Simulation summary

Q: What does DFT-PBEsol give for BaCa2NSb in P4/mmm?
A: The E_form is -1.15 eV atom⁻¹.

Task: estimate the DFT-PBEsol result for the (001) facet of platinum tin sulfide (PtSnS) in P213 (12.2 Å film).
Answer: average nearest-neighbor distance ⟨dNN⟩ 2.440 Å, distance between the top and bottom atomic planes of the slab 10.47 Å and min. internuclear distance 2.346 Å

Q: What does r²SCAN+D3(BJ) give for Cl on the Se site (Cl_Se) (site 1 of 4) in MoSeTe in Pm (1 in 8)?
A: The substitution energy is -0.66 eV.

Q: What does DFT-PBEsol give for ordered Sc0.5Al0.5N in Cmmm (under +1.6% of biaxial strain in the (110) plane ({100} on the underlying cubic axes))?
A: The cell length a is 4.254 Å, the lattice constant b is 4.363 Å and the lattice constant c is 4.384 Å.

Q: What does DFT-PBE give for a neutral O interstitial (O_i) in TiRhCu2Al8 intermetallic in P422 (24-atom cell, from the pure elements) (remark: doubtful: it includes the strain energy of another functional's geometry)?
A: The defect formation energy is -3.67 eV.

Task: estimate the DFT (LDA) result for a nanosheet of ordered In0.5Ga0.5S in R3m (1 layer) (remark: doubtful: it includes the strain energy of another functional's geometry).
Answer: E_form -0.63 eV atom⁻¹

Q: What does DFT-PBE give for the (11-20) facet of Cu2CdSn intermetallic in P-6m2 (8.4 Å film)?
A: The work function φ is 4.29 eV.

Task: estimate the DFT (LDA) result for the (11-20) facet of Pb3C2Ge in P3m1 (4.0 Å film) (remark: doubtful: it includes the strain energy of another functional's geometry).
Answer: γ_surf 0.70 J m⁻²

Q: What does DFT-r2SCAN give for As on the Se site (As_Se) in copper rhodium selenide (CuRh2Se4) in I41/amd (1 in 16)?
A: The substitution energy is 0.44 eV.

Task: estimate the HSE06@PBE result for the (001) surface of rock-salt CsCl in Fm-3m (10.4 Å film).
Answer: computed band gap 5.92 eV
Experiment gives bulk CsCl (Pm-3m) a band gap of 8.3 eV.

Task: estimate the DFT-PBEsol result for a nanosheet of Al4In2TeSe3S2.
Answer: average nearest-neighbor distance ⟨dNN⟩ 2.428 Å, thickness t measured between outermost atomic centres 5.207 Å, cell length a 6.573 Å, lattice constant b 6.577 Å, mean bond length at the In site for 4-fold coordination 2.667 Å and mean bond length at the Al site for 4-fold coordination 2.478 Å

Q: What does rSCAN give for L12-ordered CoPd3?
A: The mean atomic volume is 14.1 Å³/atom.

Task: estimate the DFT-PBEsol result for the (0001) facet of ordered Zr0.25Ti0.75 in P63/mmc (7.0 Å film).
Answer: γ_surf 2.03 J m⁻²

Task: estimate the SCAN result for a neutral Pt vacancy in SrPt2 in Fd-3m (24-atom cell).
Answer: density of states within about 0.4 eV of the Fermi energy 0.530 states/eV per atom

Q: What does PET-OMat-S+D3(BJ) (machine-learned potential) give for Pb on the Al site (Pb_Al) in alpha-lithium aluminum oxide in R-3m (under -0.75% of biaxial strain in the (0001) plane ({111} on the underlying cubic axes), 1 in 7)?
A: The substitution energy is 10.22 eV.

Task: estimate the PBE+D3(BJ) result for a nanosheet of ordered InSe0.5S0.5 in P3m1 (1 layer).
Answer: computed band gap 1.77 eV

Task: estimate the DFT-PBEsol result for the (100) facet of WGe2 (tungsten digermanide) in I4/mmm (8.3 Å film).
Answer: γ_surf 2.19 J m⁻²

Task: estimate the DFT-PBEsol result for Ga4TeS3Se2 in P1.
Answer: direction-averaged hole mass mh (harmonic mean) 0.366 m_0 and formation energy referenced to the Cc phases of Ga2S2Se and Ga2Te2Se 18.79 meV/atom

Q: What does PBE0@PBE give for the (11-20) facet of InAl2P2As in P3m1 (8.0 Å film)?
A: The ionization potential (IP) is 6.27 eV.

Task: estimate the DFT-PBE result for the (100) surface of Ga4AlAs5 in I-4 (9.1 Å film).
Answer: ionization potential (IP) 4.51 eV

Task: estimate the DFT (LDA) result for P on the Si site (P_Si) (site 10 of 11) in ordered Ge0.0625Si0.9375 in Amm2 (1 in 30) (remark: doubtful: it includes the strain energy of another functional's geometry).
Answer: substitution energy 0.09 eV

Q: What does DFT-PBEsol give for the (010) facet of ordered Hf0.5Ti0.5O2 in Pc (5.0 Å film)?
A: The ionization potential (IP) is 7.90 eV.

Task: estimate the DFT-PBEsol result for the (11-20) facet of ordered Mg0.75Zn0.25O in R-3m (4.5 Å film).
Answer: γ_surf 2.23 J m⁻²

Task: estimate the DFT-PBEsol result for ordered In0.2Ga0.8As in I-4.
Answer: mean atomic volume 23.7 Å³/atom

Task: estimate the DFT-PBEsol result for the (11-20) facet of Ga2AlP2As in P3m1 (5.9 Å film).
Answer: γ_surf 0.89 J m⁻²

Task: estimate the DFT-r2SCAN result for neutral Sb on the P site (Sb_P) in ordered In0.75Ga0.25P0.25Sb0.75 in Pmm2 (32-atom cell, from the pure elements) (remark: doubtful: it includes the strain energy of another functional's geometry).
Answer: defect formation energy -0.25 eV

Q: What does PET-OMat-S (machine-learned potential) give for barium tin lead sulfide (Ba4Sn3PbS8) in P1?
A: The G_VRH is 10.92 GPa, the VRH-averaged elastic modulus E is 28.28 GPa, the highest Γ-point phonon frequency of the simulation cell is 258.4 1/cm, the formation energy referenced to the P21/c phases of BaSnS2 and BaPbS2 is 1.816 meV/atom, the ν_VRH is 0.294 and the aggregate compressional wave velocity VP is 2.875 km/s.

Q: What does PET-OMat-S (machine-learned potential) give for Sr2WCrO6 in P4/mmm?
A: The mean atomic volume is 12.9 Å³/atom.

Task: estimate the rev-vdW-DF2 result for a nanosheet of GeC (germanium carbide) in P63/mmc (2 layers).
Answer: average nearest-neighbor distance ⟨dNN⟩ 1.865 Å, thickness t measured between outermost atomic centres 3.631 Å and average spacing between adjacent layers 3.608 Å

Task: estimate the DFT-r2SCAN result for a nanosheet of TaMoSeS3.
Answer: density of states within about 0.4 eV of the Fermi energy 0.483 states/eV per atom and ΔE_mix vs. isostructural 2D TaMoSe4 and 2D TaMoS4 8.964 meV/atom

Task: estimate the DFT-r2SCAN result for scandium silver germanide (ScAgGe) in P-62m.
Answer: E_form -0.61 eV atom⁻¹

Q: What does rev-vdW-DF2 give for a nanosheet of tin tungsten sulfide (SnWS4)?
A: The density of states within about 0.4 eV of the Fermi energy is 0.317 states/eV per atom.